Calculated properties

Calculations on BrCl$_{3}$VZn in Pmc2$_{1}$, no. 26 with r²SCAN+U yield a volume of 25.8 Å³/atom.
Calculations on Ba$_{2}$Cl$_{2}$Se in P$\bar{3}$m1, no. 164 with PBE yield a volume of 34.8 Å³/atom.
With r²SCAN+U+rVV10, we obtain for ClHIW in P2$_{1}$/m, no. 11 a volume of 25.1 Å³/atom.
When ThCo (Cmcm) is measured, the volume is 21.16 Å³/atom (diffraction). Calculations on ThCo in Cmcm with r2SCAN yield a volume of 20.4 Å³/atom.